Calculated properties

compound	space group	case	measured	functional	remark	result
RaPo	Fm-3m	-	-	HSE	-	computed smallest direct band-gap energy E_g,dir 2.21 eV; computed band gap including spin-orbit coupling 1.40 eV
Mg2Al2Te2Se3	P-3m1	-	-	HSE	-	computed smallest direct band-gap energy E_g,dir 2.97 eV
SrGeTe2	R-3m	-	-	HSE	-	computed smallest direct band-gap energy E_g,dir 2.16 eV
LaAcCoAlO6	P4_2/mmc	-	-	r²SCAN	-	computed smallest direct band-gap energy E_g,dir 1.62 eV
ZnAs2O4	P21/c	-	-	HSE	-	computed smallest direct band-gap energy E_g,dir 5.04 eV; computed band gap including spin-orbit coupling 4.82 eV
LiMgAlP2	Pna21	-	-	HSE	-	computed smallest direct band-gap energy E_g,dir 2.69 eV
InAl4Sb5	Imm2	-	-	HSE	-	computed smallest direct band-gap energy E_g,dir 1.68 eV; computed band gap including spin-orbit coupling 1.40 eV
NaSr4GdYAl(BO3)6	P1	-	-	HSE	-	computed smallest direct band-gap energy E_g,dir 6.67 eV
tetragonal InTe	I4/mcm	-	band gap 0.22 eV (polycrystal, optical absorption), band gap 0.4 eV (tetragonal TlSe-type, 77 K, scanning tunnelling spectroscopy)	HSE	-	computed smallest direct band-gap energy E_g,dir 0.20 eV; computed band gap including spin-orbit coupling 0.15 eV
AgZn2InS4	I-42m	-	Ag0.5In0.5ZnS2 (alloy): optical gap 1.95 eV (solid solution of ZnS and AgInS2)	HSE	-	computed smallest direct band-gap energy E_g,dir 2.18 eV; computed band gap including spin-orbit coupling 2.17 eV; crystal density 4.50 g/cm³; energy above the lowest-energy combination of other phases 17 meV per atom
Hf5TiN8	I-4	no spin	-	r²SCANh	-	computed smallest direct band-gap energy E_g,dir 1.52 eV; crystal density 11.86 g/cm³
ZnBeTe2	R3m	-	-	HSE06+D3	-	computed smallest direct band-gap energy E_g,dir 3.11 eV; computed band gap including spin-orbit coupling 2.13 eV; crystal density 5.62 g/cm³; energy above the lowest-energy combination of other phases 38 meV per atom
CaBe2N2	I4/mcm	no spin	-	r²SCAN	-	computed smallest direct band-gap energy E_g,dir 1.74 eV
BeZnAsI	P3m1	-	-	HSE	-	computed smallest direct band-gap energy E_g,dir 1.35 eV; computed band gap including spin-orbit coupling 1.24 eV
Lu2YScC3	P222_1	-	-	HSE	-	computed smallest direct band-gap energy E_g,dir 1.09 eV; computed band gap including spin-orbit coupling 1.07 eV
Ba2Sb2O7	Imma	-	-	HSE	-	computed smallest direct band-gap energy E_g,dir 3.21 eV; computed band gap including spin-orbit coupling 2.86 eV
CsBa3I6	P2_1/m	-	-	HSE	-	computed smallest direct band-gap energy E_g,dir 0.57 eV
KBaVO3(SeO3)	Pbcm	-	-	HSE	-	computed smallest direct band-gap energy E_g,dir 3.23 eV; computed band gap including spin-orbit coupling 3.20 eV
In4SbAs3	Pmn2_1	-	-	HSE	-	computed smallest direct band-gap energy E_g,dir 0.31 eV; computed band gap including spin-orbit coupling 0.16 eV; crystal density 5.57 g/cm³; energy above the lowest-energy combination of other phases 18 meV per atom
Li2HoYTe4	P3m1	-	-	HSE	4f levels left out	computed smallest direct band-gap energy E_g,dir 2.91 eV; computed band gap including spin-orbit coupling 1.69 eV
Mg(BF4)2	C2/m	-	-	HSE	-	computed smallest direct band-gap energy E_g,dir 10.94 eV
RaZnAlSbTe2	P222_1	-	-	HSE	-	computed smallest direct band-gap energy E_g,dir 1.51 eV; computed band gap including spin-orbit coupling 1.16 eV
Tl2MoO6	P321	-	-	HSE	-	computed smallest direct band-gap energy E_g,dir 2.55 eV
CuZn4AlS6	P21	-	-	HSE	-	computed smallest direct band-gap energy E_g,dir 3.08 eV; crystal density 3.85 g/cm³; energy above the lowest-energy combination of other phases 5 meV per atom